DFT results

Calculations on Sn substituting for Bi in Rb2KAu3Bi2 (space group R-3m) (1 in 8) with AM05 yield a theoretical largest gap near EF of 0.323 eV and a theoretical energy separation between the highest filled and lowest empty states of 0.000 eV.
When CuSiO3 (dehydrated dioptase, R-3) is measured, the band gap is 3.52 eV (powder, 300 K, UV-VIS reflectance). With BEEF-vdW, we obtain for copper(II) metasilicate (CuSiO3) (space group Pmma) (remark: not the ground state) a theoretical largest gap near EF of 1.762 eV and a theoretical energy separation between the highest filled and lowest empty states of 0.483 eV.
In the lab, ScVO4 (I41/amd) shows an optical gap of 3.49 eV (77 K, lowest band of the luminescence excitation spectrum). With DFT (PBEsol), we obtain for scandium orthovanadate (ScVO4) (space group C2/c) a theoretical largest gap near EF of 2.377 eV and a theoretical energy separation between the highest filled and lowest empty states of 2.377 eV.
Calculations on antimony replacing sulfur (site 2 of 2) in Sn2S3Se (space group C2) (1-in-18 replacement) with optB88-vdW (remark: doubtful: it relaxed to a cell whose proportions differ from the given one's by over 8%) yield a theoretical largest gap near EF of 0.416 eV and a theoretical energy separation between the highest filled and lowest empty states of 0.285 eV.